Simulation summary

La2S2Se (R-3m) was studied in rVV10, where its calculated smallest direct gap equals 2.616 eV.
C10H4F3NO2S (P21/c) was studied in HSE06+D3(BJ), where its calculated smallest direct gap equals 3.925 eV.
MgHg2Zn2Te5 (R3m) was studied in PBEsol, where its calculated smallest direct gap equals 0.172 eV.
La1 Mn2 N1 Si1 (Cmcm, No. 63) (+1.5% uniaxial deformation along [100], cell otherwise fixed) was studied in r²SCAN (remark: doubtful: the gap is so narrow that the bands may be crossed or inverted), where its calculated smallest direct gap equals 0.237 eV.
Mg3 Se7 Zn4 (R3m, No. 160) was studied in PBEsol, where its calculated smallest direct gap equals 1.456 eV.
PbCdSeTe (P-4m2) (on the lattice of HgCdSeTe) was studied in M06-SX, where its calculated smallest direct gap equals 0.826 eV.
Within r²SCAN, YCoZn4 (F-43m) is found to have a calculated smallest direct gap of 0.734 eV.
C28H12F4N4O2S2 (P-1) (at 4 GPa) was studied in SCAN0, where its calculated smallest direct gap equals 1.570 eV.
Br4 Mo1 O1 (I4, No. 79) was studied in HSE06, where its calculated smallest direct gap equals 1.231 eV.
Cd3 Hg2 Se5 (R3m, No. 160) (at the lattice parameters of Hg2Zn3Se5) was studied in SCAN+rVV10 (remark: doubtful: the gap is so narrow that the bands may be crossed or inverted), where its calculated smallest direct gap equals 0.077 eV.
Br3 Cs1 In1 (R-3, No. 148) was studied in HSE06, where its calculated smallest direct gap equals 1.834 eV.
Within rVV10, C8H6O4 (P-1, No. 2) (1 GPa) is found to have a calculated smallest direct gap of 2.531 eV.
Within evGW0@r²SCAN, Mo1 O12 W3 (I4mm, No. 107) (uniaxial strain ε = -2.4% along [100]) is found to have a calculated smallest direct gap of 1.270 eV and a median of the energy distribution of optical transitions of 5.830 eV.
Within r²SCAN+rVV10, Pb3 Se3 Sn2 Te2 (R-3m, No. 166) is found to have a calculated smallest direct gap of 0.327 eV.
C6H6S6 (P21/c, No. 14) (6 GPa) was studied in HISS, where its calculated smallest direct gap equals 3.735 eV and its m_h* (harmonic average over directions) equals 1.748 mₑ.
Mg1 O3 Sn2 (C2/m, No. 12) (-1% equibiaxial strain in (001)) was studied in DSH, where its calculated smallest direct gap equals 3.044 eV.
Pb4 Se3 Sn1 Te2 (I4mm, No. 107) was studied in HSE06, where its calculated smallest direct gap equals 0.660 eV.
Within GW (G₀W₀@PBEsol), BaSr3O8 (Pmm2) is found to have a calculated smallest direct gap of 5.281 eV and a median of the energy distribution of optical transitions of 12.25 eV.
Zn5S3Se2 (R3m) (-2.25% uniaxial strain along [0001]) was studied in AM05, where its calculated smallest direct gap equals 1.551 eV.
Within HSE06, Bi2 Cs1 Na1 O12 Ti4 (Amm2, No. 38) is found to have a calculated smallest direct gap of 4.222 eV.
Ge1 Ni2 S4 (Fd-3m, No. 227) (-3% equibiaxial strain in (001)) was studied in HSE06 (remark: doubtful: the cells may differ in a second way, such as a distortion that only some of them made, so their differences needn't come from the stated change), where its calculated smallest direct gap equals 0.512 eV, its elastic strain energy equals -126.7 meV per atom and its mean in-plane stress (negative in compression) equals 7.968 GPa.
Within HSE06, Al2 Cu4 Ga1 In1 S8 (Amm2, No. 38) is found to have a calculated smallest direct gap of 2.004 eV and a median of the energy distribution of optical transitions of 7.218 eV.
Al1 Ga3 N4 (P3m1, No. 156) (uniaxial strain ε = +1.6% along [0001]) was studied in GLLB-SC, where its calculated smallest direct gap equals 3.535 eV. Experimentally, Al1 Ga3 N4 (alloy, P63mc) has a band gap of 3.95 eV (film, 106 nm, 300 K, spectroscopic ellipsometry).
wurtzite zinc monosulfide was studied in GW (G₀W₀@PBE), where its calculated smallest direct gap equals 3.376 eV. As measured, ZnS (P63mc) has a band gap of 3.91 eV (2H, 2 K, gap at Gamma).